DFT results

Gd3RuN4 [Pmmm, no. 47] was studied in r2SCAN, where its cell volume per atom equals 14.1 Å³ per atom.
When Ti3Cu (P4/mmm) is measured, the volume is 15.53 Å³/atom (diffraction). Within r2SCAN, Ti3Cu [Pm-3n] is found to have a cell volume per atom of 15.4 Å³ per atom.
ordered In0.125Ga0.875N [Cm, no. 8] was studied in r2SCANh, where its cell volume per atom equals 11.8 Å³ per atom.
Sr3PbHf4Ge4O20 [C2, no. 5] was studied in r2SCAN, where its cell volume per atom equals 14.1 Å³ per atom.